First-principles data

As measured, ZrO2 (tetragonal, P42/nmc) has a smallest direct gap of 5.87 eV (film, nanostructure, 5 nm layers in Al2O3 nanolaminate, Al2O3 absorption subtracted, optical transmission and reflection). We ran LDA on t-ZrO₂ (100) (film thickness 10.8 Å) and found that its calculated smallest valence-to-conduction band gap at the same k-point is 3.432 eV.
Measurements on bulk PbI2 (4-layer polytype, P63mc) find a band gap of 2.54 eV (1.5 K). We ran HSE06@PBE on a 2D sheet of PbI₂ (space group P6₃mc, #186) (3L) and found that its calculated smallest valence-to-conduction band gap at the same k-point is 2.964 eV.
Experimentally, bulk MgSe (zinc blende, F-43m) has a band gap of 4.05 eV (300 K). When the (110) surface of rock-salt MgSe (space group Fm-3m) (9.7 Å film) is calculated with r²SCAN+D3(BJ), the calculated smallest valence-to-conduction band gap at the same k-point is 1.382 eV.
As measured, ZnTe (P63mc) has an optical gap of 3.13 eV (nanostructure, 1.5 nm, (11-20) face, UV-Vis absorption). When wurtzite ZnTe (11-20) (space group P6₃mc, #186) (film thickness 6.4 Å) is calculated with HSE06@PBE, the calculated smallest valence-to-conduction band gap at the same k-point is 3.017 eV.
When CsKSnCl₆ (110) (space group F-43m, #216) (film thickness 11.1 Å) is calculated with PBE, the calculated smallest valence-to-conduction band gap at the same k-point is 2.675 eV.
We ran PBE on MgZnSSe (space group P3m1, #156) and found that its calculated smallest valence-to-conduction band gap at the same k-point is 1.901 eV.
When GaAlO3 (alloy, R-3c) is measured, the band gap is 6.45 eV (film, XPS energy-loss onset). When the (11-20) surface of GaAlO3 (space group R-3) (9.8 Å film) is calculated with HSE06@PBE, the calculated smallest valence-to-conduction band gap at the same k-point is 4.066 eV.
When GeSb2Se2Te2 (space group R3m) is calculated with HSE06, the calculated smallest valence-to-conduction band gap at the same k-point is 0.490 eV.
In the lab, bulk SnO2 (rutile, P42/mnm) shows a band gap of 3.7 eV. When the (100) surface of rutile SnO2 (space group P42/mnm) (4.8 Å film) is calculated with HSE06@PBE, the calculated smallest valence-to-conduction band gap at the same k-point is 3.356 eV.
We ran PBE on InGaAlP₃ (11-20) (space group P3m1, #156) (film thickness 5.9 Å) and found that its calculated smallest valence-to-conduction band gap at the same k-point is 0.667 eV.
When bulk SnO (P4/nmm) is measured, the smallest direct gap is 2.5 eV. We ran r²SCAN+rVV10 on a 2D sheet of α-SnO (1-layer) and found that its calculated smallest valence-to-conduction band gap at the same k-point is 3.603 eV.
When Ga₃Al₂AsSb₄ (100) (space group Imm2, #44) (film thickness 4.3 Å) is calculated with LDA, the calculated smallest valence-to-conduction band gap at the same k-point is 0.854 eV.
We ran HSEsol on the (100) surface of LiCuO2 (space group C2/m) (10.0 Å film) and found that its calculated smallest valence-to-conduction band gap at the same k-point is 2.489 eV.
When ordered InSe₀.₅S₀.₅ (space group R3m, #160) is calculated with PBE0@PBE, the calculated smallest valence-to-conduction band gap at the same k-point is 1.714 eV.
Experimentally, Ag2Se (P212121) has a band gap of 0.07 eV (approximate). We ran HSE06@PBE on Ag₂Se (space group Cmcm, #63) (remark: doubtful: the step to a band edge, which was taken from another method's bands, may not hold here) and found that its calculated smallest valence-to-conduction band gap at the same k-point is 1.162 eV.
When ordered Mg₀.₅Cd₀.₅Se (space group I-42d, #122) is calculated with PBE+D3(BJ), the calculated smallest valence-to-conduction band gap at the same k-point is 1.763 eV.
We ran HSE06@PBE on ordered MgS₀.₅Se₀.₅ (11-20) (space group R3m, #160) (film thickness 8.3 Å) and found that its calculated smallest valence-to-conduction band gap at the same k-point is 3.862 eV.
We ran HSEsol on Y₃C₂I (space group P-3m1, #164) (remark: doubtful: the step to a band edge, which was taken from another method's bands, may not hold here) and found that its calculated smallest valence-to-conduction band gap at the same k-point is 1.013 eV.
When the (100) surface of GaAl2Sb3 (space group Imm2) (8.7 Å film) is calculated with HSE06@PBE, the calculated smallest valence-to-conduction band gap at the same k-point is 1.353 eV.
We ran HSEsol on Bi₂Sb₂Se₃Te₃ (space group Pm, #6) and found that its calculated smallest valence-to-conduction band gap at the same k-point is 0.554 eV.
When bulk GaSe (2H epsilon layered hexagonal, P-6m2) is measured, the smallest direct gap is 2.02 eV (300 K, optical absorption). When a sheet of GaSe (space group P-6m2) (2 layers) is calculated with HSE06@PBE, the calculated smallest valence-to-conduction band gap at the same k-point is 2.253 eV.
We ran optB88-vdW on the (110) surface of K3GaP2 (space group C2/c) (7.3 Å film) and found that its calculated smallest valence-to-conduction band gap at the same k-point is 1.039 eV.
When ordered In₀.₇₅Ga₀.₂₅N (space group R3m, #160) is calculated with r²SCAN, the calculated smallest valence-to-conduction band gap at the same k-point is 0.146 eV.
We ran vdW-DF2 on TiGeO₄ (010) (space group Cmmm, #65) (film thickness 13.0 Å) and found that its calculated smallest valence-to-conduction band gap at the same k-point is 1.276 eV.
When the (100) surface of Li3AgCl3Br (space group I4mm) (12.9 Å film) is calculated with HSE03, the calculated smallest valence-to-conduction band gap at the same k-point is 4.620 eV.
When hexagonal Y₂O₂S (11-20) (space group P-3m1, #164) (film thickness 5.6 Å) is calculated with HSE06@PBE, the calculated smallest valence-to-conduction band gap at the same k-point is 3.302 eV.
We ran PBE on Al5P2As3 (space group Cm) and found that its calculated smallest valence-to-conduction band gap at the same k-point is 1.910 eV.
We ran RPBE on ordered Si₀.₅Sn₀.₅ (0001) (space group P-6m2, #187) (14.1-Å-thick slab passivated with hydrogen) and found that its calculated smallest valence-to-conduction band gap at the same k-point is 0.342 eV.
When the (11-20) surface of Al5PAs4 (space group R3m) (6.0 Å film) is calculated with HSE03, the calculated smallest valence-to-conduction band gap at the same k-point is 0.796 eV.
When Cs₂PtH₆ (110) (space group Fm-3m, #225) (film thickness 6.3 Å) is calculated with PBEsol, the calculated smallest valence-to-conduction band gap at the same k-point is 3.928 eV.
We ran SCAN on the (010) surface of HfTiO4 (space group P21/m) (7.3 Å film) (remark: doubtful: the cells may differ in a second way, such as a distortion that only some of them made, so their differences needn't come from the stated change) and found that its calculated smallest valence-to-conduction band gap at the same k-point is 3.900 eV.
When ordered Sn₀.₄Ge₀.₆ (100) (space group C2/m, #12) (6.2-Å-thick slab passivated with hydrogen) is calculated with vdW-DF-C09, the calculated smallest valence-to-conduction band gap at the same k-point is 1.165 eV.